Calculated properties

compound	symmetry	system	theory	remark	result	experiment
NbPS	No. 71	-	r²SCAN	-	current spin polarization (I_maj − I_min)/(I_maj + I_min) 0.0 %	-
Na2PdS2	No. 36	-	r2SCAN, of the electrons alone, at long wavelengths	-	linear birefringence 0.907; n 2.477	-
URe2B2C	No. 71	-	r²SCAN	-	net magnetization 0.0 μ_B/atom	-
OsCu2Be3	No. 164	-	r²SCAN	-	atomic volume 10 Å³ per atom	-
BeAs2	No. 20	-	r²SCAN	-	net magnetization 0.0 μ_B/atom	-
TiVSi4	No. 22	compare: mixture	BEEF-vdW against the same mixture	-	E(compound) − E(competing-phase mixture) in BEEF-vdW 17 meV/atom	-
WSe2	P-6m2	-	HSE06	-	calculated direct gap Eg^dir 2.00 eV	WSe2 (P63/mmc): smallest direct gap = 1.69 eV (0 K, reflectance of the A exciton)
NaTe	No. 63	-	r2SCAN+rVV10	without LO-TO splitting	highest Γ-point phonon frequency 203 cm^-1	-